{"formula": "RhIr₃Si₄", "sg": "Pm", "xc": "r2SCAN", "Js [T]": 0.012, "spin polarisation at the Fermi level [%]": 11}
{"formula": "Mg₃TaIr₄", "sg": "P4/mmm", "xc": "r2SCAN", "real permittivity ε′ at 633 nm": 6.9, "imaginary permittivity ε″ at 633 nm": 21}
{"formula": "C₇H₆CuN₄", "sg": "Cmcm", "xc": "r2SCAN+rVV10", "hole DOS effective mass [m_0]": 9.4, "300 K effective density of valence-band states NV [cm⁻³]": 7.3e+20, "ΔE to next VB (same spin) [eV]": 0.37}
{"formula": "Na₃Sc₃SnO₈", "sg": "R-3m", "xc": "r2SCAN", "electron effective mass [m_0]": 0.55}
{"formula": "Ge₃TeSe₂", "sg": "Cmc2₁", "xc": "r2SCAN+rVV10", "remark": "elastically unstable", "density ρ [g/cm3]": 4.54}
{"formula": "Sr₃Pd₂Cu", "sg": "Pnma", "xc": "r2SCAN", "DOS at EF [per eV per atom]": 0.52}
{"formula": "Mn₃O₄", "sg": "I4₁/a", "xc": "r2SCAN+U", "atomic volume [Å3/atom]": 11.2, "measured": "Mn3O4 (I41/amd): volume 11.21 Å³/atom (diffraction)"}
{"formula": "double perovskite Sr₂CaIrO₆", "xc": "HSE06", "theoretical Eg^dir [eV]": 1.96}
{"formula": "MgCoSn2V3(PO4)6", "sg": "P1", "xc": "HSE06", "theoretical band gap [eV]": 1.74}
{"formula": "Ba₂Mg₃InGe₄", "sg": "P-4m2", "xc": "r2SCAN", "plasma frequency ωp [eV]": 4.38, "square root of the mean-square Fermi velocity [×10⁵ m/s]": 11.2, "bulk resistivity × electron mean free path [×10⁻¹⁶ Ω m²]": 31.4, "smallest intraband plasma frequency [eV]": 0.86, "largest principal value of ωp [eV]": 5.33, "ρλ product along the best axis [×10⁻¹⁶ Ω m²]": 21.6}
{"formula": "BiCuO₃", "sg": "P2₁/c", "xc": "r2SCAN + spin-orbit coupling", "valence-band spin-splitting energy [meV]": 0.00, "spin-splitting coefficient αVB [eV Å]": 0.00, "conduction-band spin splitting [meV]": 0.00, "SOC-induced spin-splitting parameter α (conduction band) [eV Å]": 0.00}
{"formula": "Sc₄RuInGa₂", "sg": "R-3m", "xc": "r2SCAN", "average net Bader charge per Sc atom [e]": 1.43, "average net Bader charge per Ru atom [e]": -2.05, "average net Bader charge per In atom [e]": -1.26, "average net Bader charge per Ga atom [e]": -1.21}
{"formula": "Rb₃Ta₂NCl₁₀", "sg": "I4/mmm", "xc": "r2SCAN+rVV10 shifted to the HSE06 gap", "photon energy at which the direct absorption coefficient reaches 1 μm⁻¹ [eV]": 4.10, "theoretical absorption onset energy minus bandgap [eV]": 0.19, "photon energy at which the direct absorption coefficient reaches 10 μm⁻¹ [eV]": 4.13, "direct optical absorption coefficient α at λ = 589 nm [per μm]": 0.00, "theoretical maximum power conversion efficiency of a 0.5 μm thick solar cell from direct absorption [%]": 0.0}
{"formula": "V₁₁W₂", "sg": "R-3m", "xc": "r2SCAN", "W-site Vzz [×10²¹ V/m²]": 1.33, "asymmetry parameter η of the W EFG tensor": 0.00}
{"formula": "Tl₃NpSb₃Se₈", "sg": "R-3m", "xc": "r2SCAN+rVV10", "electron effective mass [m_0]": 0.20}
{"formula": "SrEuAu2Sb2", "sg": "P-3m1", "xc": "r2SCAN+rVV10", "modulus of the Eu atomic spin moment with SO coupling [μ_B]": 6.84, "total spin moment (SOC included) [μB per formula unit]": 6.96}
{"formula": "TiGe₂O₆", "sg": "C2/c", "xc": "r2SCAN", "distance between the nearest germanium and oxygen atoms [angstrom]": 1.73, "distance between the nearest titanium and oxygen atoms [angstrom]": 1.82}
{"formula": "Sr2InSnSe5", "sg": "Cmc21", "xc": "HSE06", "theoretical band gap [eV]": 0.00}
{"formula": "KRhIO₆", "sg": "P312", "xc": "HSE06", "theoretical band gap [eV]": 1.83}
{"formula": "Ba₃Ag₂Si₄", "sg": "C2/m", "xc": "r2SCAN", "Ba 5p orbital occupancy per atom": 6.0, "centre of gravity of the occupied Ba 5p states with respect to the Fermi energy [eV]": -13.64, "Ag 4d orbital occupancy per atom": 9.8, "centre of gravity of the occupied Ag 4d states with respect to the Fermi energy [eV]": -5.13, "Si 3p orbital occupancy per atom": 3.5, "centre of gravity of the occupied Si 3p states with respect to the Fermi energy [eV]": -2.30}
{"formula": "C₉H₁₀O₄", "sg": "P2₁", "xc": "r2SCAN+rVV10 shifted to the HSE06 gap", "index of refraction along b at a wavelength of 589 nm": 1.63, "n (λ = 589 nm, E at 45° to a)": 1.74, "n (λ = 589 nm, E at 21° to c)": 1.77}
{"formula": "Rb₃Tl₂I₅", "sg": "C2/m", "xc": "r2SCAN+rVV10", "DOS-weighted average of E − E_VBM over occupied I 5p states [eV]": -1.10}
{"formula": "Fe₂RhSe₄", "sg": "C2/m", "xc": "r2SCAN+rVV10", "Fe-site Vzz [×10²¹ V/m²]": 4.33, "asymmetry parameter η of the Fe EFG tensor": 0.52, "Rh-site Vzz [×10²¹ V/m²]": -2.17, "asymmetry parameter η of the Rh EFG tensor": 0.72}
{"formula": "TaOsSb", "sg": "F-43m", "xc": "r2SCAN", "stiffness coefficient c11 [GPa]": 312, "stiffness coefficient c12 [GPa]": 152, "stiffness coefficient c44 [GPa]": 86.6}